Computed values

Q: What does SevenNet-l3i5 (machine-learned potential) give for SnTaCa2O6 (P4/mmm)?
A: The isotropic shear modulus μ (Hill approximation) is 54.96 GPa, the modulus of elasticity (Hill average) is 145.1 GPa, the C11 is 204.6 GPa, the C12 is 128.4 GPa, the C13 is 60.52 GPa and the C33 is 304.6 GPa.

Task: estimate the DFT (PBE) result for SnHf2SiO8 (I-4m2) (+2.4% uniaxial strain along [110]) (remark: doubtful).
Answer: directionally averaged hole effective mass (harmonic mean) 3.885 m_e

Q: What does DFT (PBEsol) give for TiVO4 (Cmmm) (-1% uniaxial strain along [001])?
A: The distance from vanadium to the furthest atom in its first coordination sphere is 1.938 angstrom and the average transverse strain is 0.320 %.

Q: What does DFT (PBEsol) give for HfOS (P213) (-0.75% biaxial strain in the (001) plane)?
A: The directionally averaged hole effective mass (harmonic mean) is 0.584 m_e, the energy difference ΔE with respect to the unstrained lattice is 1.296 meV per atom and the average in-plane stress (tensile positive) is -1.754 GPa.

Task: estimate the PET-OMat-S+D3(BJ) (machine-learned potential) result for Sb6Se2Te7 (C2/m).
Answer: V/N 30.6 Å^3/atom

Q: What does DFT (PBE) give for Pt6FeMn (P4/mmm) (+2% biaxial strain in the (001) plane)?
A: The unit cell dimension a is 3.994 angstrom, the unit cell dimension c is 7.665 angstrom, the D_calc is 17.40 g/cm3, the average nearest-neighbor distance ⟨dNN⟩ is 2.759 angstrom, the shortest Pt–neighbor distance in the first coordination shell is 2.750 angstrom and the distance from platinum to the furthest atom in its first coordination sphere is 2.824 angstrom.

Task: estimate the rev-vdW-DF2 result for Sn4Si4C5Ge3 (P3m1) (+2.4% biaxial strain in the (0001) plane, other dimensions held).
Answer: calculated band gap 0.00 eV

In the lab, Na3SbS4 (P-421c) shows a volume of 23.39 Å³/atom (diffraction).
Task: estimate the DFT (PBEsol) result for Na3SbS4 (I-43m).
Answer: V/N 22.5 Å^3/atom

Q: What does DFT (PBE) give for a nanosheet of PtSnS4 (-1% biaxial strain in its plane)?
A: The energy difference ΔE with respect to the unstrained lattice is 2.511 meV per atom and the average in-plane stress (tensile positive) is -1.024 N/m.

When unstrained Cu2SrO2 (I41/amd) is measured, a = 5.48, c = 9.82 Å and the density is 5.51 g/cm³ (single crystal, direct density measurement).
Q: What does r2SCAN meta-GGA give for Cu2SrO2 (I41/amd) (-1% biaxial strain in the (110) plane)?
A: The unit cell dimension a is 5.469 angstrom, the unit cell dimension c is 9.744 angstrom, the D_calc is 5.625 g/cm3, the average nearest-neighbor distance ⟨dNN⟩ is 1.954 angstrom, the shortest O–neighbor distance in the first coordination shell is 1.835 angstrom and the distance from oxygen to the furthest atom in its first coordination sphere is 1.835 angstrom.

Task: estimate the DFT (PBE) result for Zn5Mg3O8 (Pm) (+2.25% shear strain between [001] and [010]) (remark: doubtful: the differences between the cells may be largely numerical noise or rounding).
Answer: me* 0.24 m_e

Task: estimate the DFT (PBE) result for Pt2TiZrSi4 (Pm) (+1.5% biaxial strain in the (010) plane).
Answer: V/N 15.5 Å^3/atom

In the lab, BN (F-43m) at ambient pressure shows a volume of 5.91 Å³/atom (diffraction).
Q: What does DFT-LDA give for BN (Fmm2) (at 4 GPa)?
A: The V/N is 8.0 Å^3/atom.

Q: What does DFT (PBE) give for Mo4CoNi (R-3m) (at 1.5 GPa) (remark: doubtful)?
A: The net spin moment is 0.00 μB/atom.

Q: What does DFT (PBE) give for Ca2Na2AsSb (P4mm)?
A: The V/N is 32.9 Å^3/atom.

Task: estimate the PET-MAD-S 1.6 (machine-learned potential) result for MoW2 (P-3m1) (-1.5% biaxial strain in the (0001) plane).
Answer: wavenumber of the lowest-lying optical phonon at the Brillouin zone centre (negative if imaginary) 165.8 1/cm